We ran DFT (r2SCAN) on Ti2CSn MAX phase (P6_3/mmc) and found that its volume is 14.9 Å³ per atom. When tetragonal V3Mn3Ga2N2 (P-4m2) is calculated with DFT (PBE), the volume is 11.6 Å³ per atom. When hexagonal LiAuTe (P6_3/mmc) is calculated with PET-MAD-S 1.6 (machine-learned potential), the volume is 24.0 Å³ per atom. Experimentally, CuI (F-43m) has a volume of 29.08 Å³/atom (diffraction). When gamma-CuI (F-43m) is calculated with optB88-vdW, the volume is 27.9 Å³ per atom. When monoclinic In4AlPAs4 (Cm) ((010) biaxial strain, ε = -2%) is calculated with PET-OMAD-S (machine-learned potential), the volume is 25.8 Å³ per atom. We ran DFT (PBEsol) on orthorhombic Hf3N2O3 (Cmc2_1) and found that its volume is 13.8 Å³ per atom. When RuW7 (Im-3m) (+0.8% uniaxial strain along [111]) is calculated with CHGNet 0.3.0 (machine-learned potential), the volume is 16.0 Å³ per atom. When Chevrel-phase Mo6TlSe8 is calculated with DFT (r2SCAN), the volume is 22.3 Å³ per atom. We ran revPBE+D3(BJ) on Na3Cl2Br (P-6m2) and found that its volume is 23.6 Å³ per atom. When trigonal Ga3PAs2 (P3m1) is calculated with DFT (PBE), the volume is 22.8 Å³ per atom. When hexagonal Zn2Sn3O8 (P6_3mc) ((0001) biaxial strain, ε = -3%) is calculated with DFT (PBEsol), the volume is 11.9 Å³ per atom. When HfNbCN (P4/mmm) is calculated with DFT (PBEsol), the volume is 11.2 Å³ per atom. We ran PET-OMat-S (machine-learned potential) on hexagonal HfC (P6_3mc) and found that its volume is 15.9 Å³ per atom. We ran DFT (PBEsol) on rhombohedral InAlSe3 (R-3) and found that its volume is 22.8 Å³ per atom. As measured, AgNbO3 (Pbcm) has a volume of 12.15 Å³/atom (292 K, diffraction). We ran SevenNet-l3i5 (machine-learned potential) on AgNbO3 (R-3) and found that its volume is 14.2 Å³ per atom. We ran MACE-MPA-0 (machine-learned potential) on tetragonal BaAl2HfO6 (P4/mmm) and found that its volume is 10.8 Å³ per atom.